First-principles data

As measured, bulk SnMgN2 (alloy, Fm-3m) has a band gap of 2.3 eV. At the HSE06 level, a (100)-oriented surface of orthorhombic SnMgN2 (8.9 Å film) shows a theoretical E_g of 1.25 eV. According to rev-vdW-DF2, a sheet of VSn2Se6 (space group P-31m) (2 layers) has a theoretical E_g of 0.00 eV. At the HSE06 level, a (100)-oriented surface of Ga2Y2Mg (space group P4/mbm, #127) (3.7 Å film) shows a theoretical E_g of 0.00 eV. At the HISS level, Zr2Sc3N4 (space group R-3m, #166) shows a theoretical E_g of 0.00 eV. At the HSE06 level, a (110)-oriented surface of ZnRh4Hf5 (space group P4/mmm, #123) (9.3 Å film) shows a theoretical E_g of 0.00 eV. According to SG4, a (001)-oriented surface of NiNbSi (space group Pnma, #62) (3.5 Å film) has a theoretical E_g of 0.00 eV. At the HSE06 level, a (101)-oriented surface of Al3AgMn2 (space group P4/mmm, #123) (10.7 Å film) shows a theoretical E_g of 0.00 eV. At the r2SCAN+SOC level, a (11-20)-oriented surface of AuLaGe (space group P-6m2, #187) (11.0 Å film) shows a theoretical E_g of 0.00 eV. At the HSE06 level, the (100) surface of Ir4Ni (space group I4/m) (8.9 Å film) shows a theoretical E_g of 0.00 eV. At the HSE06 level, the (101) surface of Hf4FeSi (space group P4/mcc) (6.1 Å film) shows a theoretical E_g of 0.00 eV. At the HSE06 level, a (100)-oriented surface of SnInPd2Sr (space group P4/nmm, #129) (4.7 Å film) shows a theoretical E_g of 0.00 eV. According to optB88-vdW, NbMo2TiTe4Se4 (space group Pm, #6) has a theoretical E_g of 0.00 eV. According to GGA-PBEsol, Ni2PtCoSi2 (space group P4mm, #99) has a theoretical E_g of 0.00 eV. According to r2SCAN+SOC, Ta2S3 (space group P21/m) has a theoretical E_g of 0.00 eV. According to HSE06, ordered Ge0.5Si0.5C (space group Ama2, #40) has a theoretical E_g of 0.00 eV. At the LDA level, a (100)-oriented surface of SnFe2U2 (space group P4/mbm, #127) (10.8 Å film) shows a theoretical E_g of 0.00 eV. As measured, GdMnO3 (Pnma) has an optical gap of 1.2 eV (roughly, taken as an indirect gap, at an unstated temperature, from a Tauc plot of absorption, on a sol-gel sample). According to HSE06, the (001) surface of GdMnO3 (space group Pnma) (10.6 Å film) (remark: not the ground state) has a theoretical E_g of 0.85 eV. According to HSE06, a (11-20)-oriented surface of RuTaPb2O6 (space group R-3, #148) (8.5 Å film) has a theoretical E_g of 1.89 eV. According to GGA-PBEsol, a (101) film of LaY2Sc2 (about 12 Å thick (on the ordered crystal's own axes), with Lu for the outermost Sc) has a theoretical E_g of 0.00 eV. According to LDA, TlCl2Br (space group Cm, #8) has a theoretical E_g of 1.78 eV. According to GGA-PBEsol, a (110)-oriented surface of rock-salt NpSe (10.1 Å film) has a theoretical E_g of 0.00 eV. At the HISS+SOC level, the (010) surface of LiSbS (space group P21/m) (15.2 Å film) shows a theoretical E_g of 0.00 eV. At the r²SCAN level, the (110) surface of TiCo2Ge (space group Fm-3m) (4.1 Å film) (remark: doubtful) shows a theoretical E_g of 0.00 eV. According to HISS, Mo2V (space group I4/mmm, #139) has a theoretical E_g of 0.00 eV. According to v2-sregTM, Cu2K2SiC3 (space group I4mm, #107) has a theoretical E_g of 1.00 eV. At the r2SCAN+rVV10+SOC level, the (100) surface of Pt2Cu5Ge (space group Pbam) (13.1 Å film) shows a theoretical E_g of 0.00 eV. According to HSE06, a (11-20)-oriented surface of Ba2Li2PSb (space group P-6m2, #187) (9.4 Å film) has a theoretical E_g of 1.26 eV. According to HSE06, Cu8SnGe (space group P422) has a theoretical E_g of 0.00 eV. At the HSE03 level, SnPdRhHf (space group F-43m, #216) shows a theoretical E_g of 0.00 eV. At the HSE06 level, K2BrClF2 (space group Fmm2, #42) shows a theoretical E_g of 3.89 eV. At the r2SCAN+SOC level, the (110) surface of Nb4W3Mo4 (space group C2/m) (8.9 Å film) shows a theoretical E_g of 0.00 eV. At the HSE06 level, a (001) film of PbF3 (about 9 Å thick) shows a theoretical E_g of 3.55 eV.